Compound, Space group, Case, Theory, Remark, Result, measured
HfOs₂, "P6₃/mmc, no. 194", "substitutional Zr on the Hf site, 1 out of 12", r2SCAN, -, substitution energy -0.01 eV, -
cubic O₂Sn, "Pa3̄, no. 205", -, PBE, -, atomic volume 11.4 A^3/atom, O2Sn (P42/mnm): volume = 11.92 Å³/atom (diffraction)
InGaS2, R3m, "sheet, 2 layers", rev-vdW-DF2, doubtful, ionization potential (IP) 6.53 eV, -
NaH, Fm-3m, -, PBEsol, -, vL (polycrystal) 5.951 km s⁻¹; vt (polycrystal) 3.753 km s⁻¹; ΘD (elastic) 513.3 K, -